First-principles data

Task: estimate the PET-OMat-S (machine-learned potential) result for Pb2MgSe3 (space group Immm).
Answer: volume 27.1 Å³/atom

Q: What does r²SCAN+rVV10 give for silver bismuth telluride (space group R-3m) (initial structure: P-3m1)?
A: The volume is 29.1 Å³/atom.
As measured, AgBiTe2 (P-3m1) has a volume of 29.89 Å³/atom (diffraction).

Task: estimate the r2SCAN meta-GGA result for MoAsP (space group Pca2_1) (under biaxial strain of +1% in the (001) plane).
Answer: electronic density of states near the Fermi level (within about 0.4 eV) 0.233 states/eV per atom, E_strained − E_unstrained 3.243 meV/atom and mean in-plane normal stress in the tension-positive convention 3.245 GPa

Task: estimate the DFT-LDA result for LiAgScAlS4 (space group I-4).
Answer: ΔHf -1.27 eV/atom

Q: What does DFT (PBEsol) give for valentinite (diantimony trioxide) (-1.5% uniaxial deformation along [001])?
A: The E_strained − E_unstrained is 1.169 meV/atom and the uniaxial stress σ (positive in tension) is -1.382 GPa.

Q: What does r2SCAN meta-GGA give for Ag2ZnSiSSe3 (space group Cc)?
A: The reciprocal of the direction-averaged inverse hole effective mass is 0.547 m₀ and the energy relative to the Cm ordering with 67% unlike pairs is -7.933 meV/atom.

Task: estimate the r²SCAN+rVV10 result for Ga3N2As (space group R32).
Answer: density 4.228 g cm⁻³, mean nearest-neighbour (NN) spacing 1.934 Å, length of lattice vector a 5.573 Å, lattice constant c 27.34 Å and mean distance between the Ga site and its first-shell neighbors 1.850 Å

Q: What does vdW-DF-cx give for CdHg2S2Se (space group R3m) (remark: without LO-TO splitting)?
A: The highest optical phonon frequency at Γ is 288 1/cm.